Task: estimate the SevenNet-l3i5 (machine-learned potential) result for Pb2ZrSnO6 (space group P4/mmm) (remark: without LO-TO splitting).
Answer: ω_max(Γ) 760 cm-1

Q: What does LDA give for a sheet of TaS2 (remark: without LO-TO splitting)?
A: The ω_max(Γ) is 381 cm-1.

Task: estimate the PBEsol result for Ge5 Si1 (space group Imm2, No. 44) (remark: without LO-TO splitting).
Answer: ω_max(Γ) 386 cm-1

Task: estimate the PBE result for Ca1 F2 (space group Fm-3m, No. 225) (remark: without LO-TO splitting).
Answer: ω_max(Γ) 306 cm-1
When Ca1 F2 (Fm-3m) is measured, the highest zone-centre phonon is 320 cm⁻¹ (fluorite, Raman spectroscopy).

Task: estimate the PET-OMAD-S (machine-learned potential) result for N2 Si1 Zn1 (space group R3m, No. 160) (ε_[11-20] = -2.25%, uniaxial) (remark: without LO-TO splitting).
Answer: ω_max(Γ) 1001 cm-1

Q: What does MACE-MPA-0 (machine-learned potential) give for Ge3 Ni1 Pd3 Pt2 (space group Pm, No. 6) (remark: without LO-TO splitting)?
A: The ω_max(Γ) is 244 cm-1.

Q: What does PBEsol give for Ga2 K1 Na1 Te4 (space group I422, No. 97) (ε_[110] = +2%, uniaxial) (remark: without LO-TO splitting)?
A: The ω_max(Γ) is 223 cm-1.

Q: What does PBEsol give for Al1 As2 Ga2 N1 (space group I-4m2, No. 119) (remark: without LO-TO splitting)?
A: The ω_max(Γ) is 456 cm-1.

Q: What does r2SCAN give for RbAsF6 (space group R-3) (remark: without LO-TO splitting)?
A: The ω_max(Γ) is 677 cm-1.

Task: estimate the PBEsol result for Au1 S1 Sb1 Se1 (space group R3m, No. 160) (remark: without LO-TO splitting).
Answer: ω_max(Γ) 378 cm-1

Task: estimate the PET-OMAD-S+D3(BJ) (machine-learned potential) result for Cd2ZnI6 (space group P-3m1) (remark: without LO-TO splitting).
Answer: ω_max(Γ) 169 cm-1

Q: What does PET-MAD-S 1.6 (machine-learned potential) give for Mo1 O6 W1 (space group P2_1, No. 4) (biaxially strained by +2.4% in the (001) plane, cell otherwise fixed) (remark: without LO-TO splitting)?
A: The ω_max(Γ) is 992 cm-1.

Q: What does PBEsol give for vacancy-ordered double perovskite Cs2TeI6 (strained +2.4% in shear between [110] and [001]) (remark: without LO-TO splitting)?
A: The ω_max(Γ) is 163 cm-1.

Q: What does PET-OMat-S (machine-learned potential) give for C5 Ta2 W2 Zr1 (space group Imm2, No. 44) (remark: without LO-TO splitting)?
A: The ω_max(Γ) is 633 cm-1.

Q: What does PET-OMat-S (machine-learned potential) give for Si4 Ta3 Zr1 (space group Pmmm, No. 47) (remark: without LO-TO splitting)?
A: The ω_max(Γ) is 410 cm-1.

Task: estimate the PBEsol result for B20 RuGe (under biaxial strain of +0.75% in the (001) plane) (remark: without LO-TO splitting).
Answer: ω_max(Γ) 300 cm-1

Task: estimate the LDA result for In1 P1 (ε_[110] = -1.5%, uniaxial) (remark: without LO-TO splitting).
Answer: ω_max(Γ) 308 cm-1
As measured, unstrained In1 P1 (zinc blende (B3), F-43m) has a highest zone-centre phonon of 306.9 cm⁻¹ (confocal micro-Raman).

Q: What does PBE give for cubic CeO2 (remark: without LO-TO splitting)?
A: The ω_max(Γ) is 419 cm-1.
Measurements on it find a highest zone-centre phonon of 464 cm⁻¹ (cubic fluorite, ceramic, 300 K, Raman scattering).

Q: What does PET-MAD-S 1.6 (machine-learned potential) give for Ge3 Si5 (space group P-43m, No. 215) (at 2 GPa) (remark: without LO-TO splitting)?
A: The ω_max(Γ) is 480 cm-1.

Task: estimate the MACE-MPA-0 (machine-learned potential) result for B20 CoSi (space group P213) (remark: without LO-TO splitting).
Answer: ω_max(Γ) 413 cm-1
As measured, it has a highest zone-centre phonon of 423.4 cm⁻¹ (B20 cubic, single crystal, 40 K, inelastic neutron scattering).

Q: What does PBE+D3(BJ) give for S2 Zr1 (space group P-3m1, No. 164) (remark: without LO-TO splitting)?
A: The ω_max(Γ) is 324 cm-1.
Experimentally, it has a highest zone-centre phonon of 332.7 cm⁻¹ (1T trigonal (phase I), powder, Raman scattering).

Task: estimate the PBE result for O4 Si1 Zr1 (space group F-43m, No. 216) (remark: without LO-TO splitting).
Answer: ω_max(Γ) 1025 cm-1
When O4 Si1 Zr1 (zircon, tetragonal, I41/amd) is measured, the highest zone-centre phonon is 1008 cm⁻¹ (Raman spectroscopy).

Q: What does r2SCAN give for CdHgZn2S4 (space group P3m1) (remark: without LO-TO splitting)?
A: The ω_max(Γ) is 336 cm-1.

Q: What does PBE give for Hf1 Ta1 (space group P4/mmm, No. 123) (remark: without LO-TO splitting)?
A: The ω_max(Γ) is 95 cm-1.